* Fe2 O3 (R-3c): WC density of states within about 0.2 eV of the Fermi level 0.772 states/eV per atom, spin polarisation near the Fermi level -99.52 %, largest spin moment on one atom 0.895 μB [measured: Fe2 O3 (hematite, R-3c): ordered moment = 4.9 μB (for Fe, bulk)]
* AlN (F-43m): PET-MAD-S 1.6+D3(BJ) (machine-learned potential) volume 10.3 Å³ per atom [measured: AlN (P63mc): volume = 10.43 Å³/atom (diffraction)]
* PtNi3Al4 (Pm): PBEsol density of states within about 0.2 eV of the Fermi level 0.355 states/eV per atom
* GeS, sheet, +0.75% biaxial strain in its plane: PBE ionization potential 5.16 eV
* Al1 In3 N4 (C2/m), -1% uniaxial strain parallel to [010]: GFN1-xTB (tight binding) volume 13.3 Å³ per atom
* Mg1 Y1 (Pm-3m), at the lattice parameters of YZn: PET-OMAD-S (machine-learned potential) longitudinal speed of sound in a polycrystal 5.274 km/s, transverse speed of sound in a polycrystal 2.681 km/s, elastic Debye temperature 320.0 K
* Ga2 In1 O6 Sc1 (R3), -1.5% equibiaxial strain in (0001), other strain components zero: LDA mean distance to the nearest neighbour 1.935 Å, shortest distance from O to its first shell of neighbours 1.907 Å, longest distance from O to its first shell of neighbours 2.222 Å
* C7 Si6 Sn1 (R3m), -3% uniaxial strain parallel to [1-100]: PBEsol energy relative to the unstrained cell 13.11 meV/atom, uniaxial stress, positive in tension -12.56 GPa
* CoAl2Cu (P-6m2): PET-OMat-S (machine-learned potential) volume 13.0 Å³ per atom
* Co1 Cu2 Ni1 (Imm2), +3% uniaxial strain parallel to [001]: PBEsol density of states within about 0.2 eV of the Fermi level 1.109 states/eV per atom, mean Fermi velocity 2.438 10⁵ m/s, spin polarisation near the Fermi level -66.36 %, largest spin moment on one atom 1.567 μB, energy relative to the unstrained cell 6.734 meV/atom, uniaxial stress, positive in tension 6.551 GPa
* MoSTe (R3m), -1% uniaxial strain along [1-100]: r2SCAN+D3(BJ) lowest optical phonon at the zone centre (negative if imaginary) 164.9 cm⁻¹
* Sn1 Te4 Ti1 (P3m1): r2SCAN (remark: doubtful: it includes the strain energy of another functional's geometry) formation energy -0.45 eV per atom
* beta-Ti3Au, +0.8% biaxial strain parallel to (001): r2SCAN density of states within about 0.2 eV of the Fermi level 0.914 states/eV per atom, energy relative to the unstrained cell 1.471 meV/atom, mean in-plane stress, positive in tension 2.264 GPa
* Ge1 Mg1 N2 (P3m1): PBE+D3(BJ) volume 12.0 Å³ per atom
* Li1 Nb1 S3 (R-3), +1.5% [1-100] uniaxial strain, lateral dimensions fixed: PBEsol energy relative to the unstrained cell 0.986 meV/atom, uniaxial stress, positive in tension 1.268 GPa
* Hf2Zr2N3 (R3m), +0.8% biaxial strain in the (0001) plane: PET-OMat-S (machine-learned potential) volume 13.8 Å³ per atom